crystal & space group & functional & result \\
\hline
WIBr$_{2}$ & No. 38 & HSE06+D3 & volume 29.5 Å3/atom \\
Mo$_{3}$TlTe$_{3}$ & No. 176 & a Pourbaix diagram (r2SCAN, with tabulated energies of ions and oxides) & proportion of atoms other than O and H forming aqueous or gaseous species at 0 V and pH 0 57 %; volume ratio of oxygen-containing solid products to the parent phase at pH 0 and 0 V 0.0; Gibbs free energy relative to the stable Pourbaix phases at 0 V and pH 0 0.56 eV/atom \\
CoAgRbF$_{6}$ & No. 129 & r2SCAN+U & maximum local moment m$_{max}$ 3.05 μ_B; spontaneous magnetization 0.00 T; energy gain of the FM state over the most stable alternative spin configuration -147 meV per magnetic atom \\
CdAuPd$_{6}$ & No. 187 & DFT (r2SCAN) & density 12.51 g/cm^3; decomposition energy ΔE$_{d}$ (compound minus competing phases) 9 meV/atom; E$_{coh}$ per atom 3.81 eV/atom; electronic DOS g(E$_{F}$) 0.80 per eV per atom \\